Computed values

| Crystal | Space group | System | Method | Result | observed |
|---|---|---|---|---|---|
| PtSnO | P4_2/mmc | - | r2SCAN+rVV10 | density 11.47 g/cm³; energy above competing phases 346 meV/atom; cohesive energy 5.02 eV/atom; states at Fermi level 0.22 per eV per atom | - |
| CaFe2ScN3 | P2/m | - | r2SCAN | calculated band gap 0.0 eV | - |
| ScTiPt2 | Pmm2 | - | r2SCAN | magnetic moment 0.0 μB/atom | - |
| fluorite-type MgF2 | Fm-3m | - | r2SCAN | volume 10 Å³/atom | MgF2 (P42/mnm): volume 10.88 Å³/atom (diffraction) |
| Ga2HfTaN5 | Pmc2_1 | - | r2SCAN | volume 12 Å³/atom | - |
| SrZr2VN5 | P2_1/m | - | r2SCAN | density 5.77 g/cm³; energy above competing phases 76 meV/atom; cohesive energy 6.11 eV/atom; states at Fermi level 0.12 per eV per atom | - |
| Au2TaF3 | P21/m | no spin | r2SCAN | formation energy -2.0 eV/atom | - |
| FeNiAl2 | Fm-3m | - | r2SCAN | volume 12 Å³/atom | - |
| InMoO3 | Cm | - | r2SCAN | calculated band gap 0.0 eV | - |
| Cd13Br24 | P-3 | - | r2SCAN+rVV10 | density 5.53 g/cm³; energy above competing phases 117 meV/atom; cohesive energy 2.33 eV/atom | - |
| Ca2SBr2 | P-3m1 | - | r2SCAN+rVV10 | shear modulus 14 GPa; Young's modulus 35 GPa | - |
| SrCaTa2O6 | Pmc2_1 | - | r2SCAN | formation energy -3.1 eV/atom | - |